First-principles data

Crystal & Symmetry & System & measured & Method & Result \\
\hline
HfNbO4 & Cmmm, No. 65 & on the lattice of NbTiO4 & - & DFT-r2SCAN & density of states within about 0.2 eV of the Fermi level 0.344 states/eV per atom \\
VTaO4 & Cmmm & on the lattice of CrTaO4 & - & DFT-PBE & longitudinal speed of sound in a polycrystal 6.793 km/s; transverse speed of sound in a polycrystal 3.433 km/s; elastic Debye temperature 513.8 K \\
Ag2CuNi3Sn2 & Pm, No. 6 & +1% biaxial strain in the (010) plane & - & RPBE & density of states within about 0.2 eV of the Fermi level 0.494 states/eV per atom \\
CdS2Sn & P4mm, No. 99 & at 2 GPa & - & r²SCAN+rVV10 & density 5.433 g/cm³; mean distance to the nearest neighbour 2.645 Å; mean distance from the Cd site to its 4 nearest neighbours 2.593 Å \\
HfO5W & Pm, No. 6 & - & - & DFT-PBE & theoretical smallest direct gap 0.535 eV \\
CuLaO6Zr2 & P4/mmm, No. 123 & - & - & CHGNet 0.3.0 (machine-learned potential) & elastic constant C11 269.2 GPa; elastic constant C12 68.25 GPa; elastic constant C13 96.75 GPa; elastic constant C33 288.1 GPa; elastic constant C44 -4.97 GPa \\
HfSi8TaTi2 & Pm, No. 6 & at 8 GPa & - & WC & density of states within about 0.4 eV of the Fermi level 0.348 states/eV per atom \\
Al3AsPSb & P3m1, No. 156 & - & - & DFT-r2SCAN & bulk modulus 71 GPa \\
O6SnSrTi2 & P4/mmm, No. 123 & - & - & DFT-PBE & volume 12.3 Å³/atom \\
Hf2S6Zr & P-3m1, No. 164 & - & - & optB88-vdW & volume 22.1 Å³/atom \\
NiAs-type PtSb & - & - & volume 20.20 Å³/atom (diffraction) & DFT-r2SCAN & volume 20.9 Å³/atom \\
zinc-blende CdTe & F-43m & -0.5% uniaxial strain along [111] & unstrained CdTe (F-43m): volume 34.01 Å³/atom (diffraction) & PBE+D3(BJ) & volume 34.9 Å³/atom \\
NbO8Ti2V & Cm, No. 8 & - & - & PET-OMat-S+D3(BJ) (machine-learned potential) & shear modulus (Hill average) 50.56 GPa; Young's modulus (Hill average) 137.8 GPa \\
zinc-blende ZnS & - & +1.6% uniaxial strain along [001] & unstrained ZnS (zincblende, F-43m): hole mass 0.59 m_e (300 K) & DFT-PBE & hole mass (harmonic mean over directions) 0.365 m_e; energy relative to the unstrained cell 0.837 meV/atom; uniaxial stress, positive in tension 0.918 GPa \\
AlBFe3 & Pm-3m, No. 221 & - & - & DFT-PBEsol & density of states within about 0.2 eV of the Fermi level 0.712 states/eV per atom; spin polarisation near the Fermi level -71.01 %; shear modulus (Hill average) 107.5 GPa; Young's modulus (Hill average) 274.9 GPa; elastic constant C11 449.1 GPa; elastic constant C12 86.59 GPa \\
Sr2BN2I & R-3m & - & Sr2BN2I (P21/m): volume 23.97 Å³/atom (diffraction) & DFT-PBE & volume 23.8 Å³/atom \\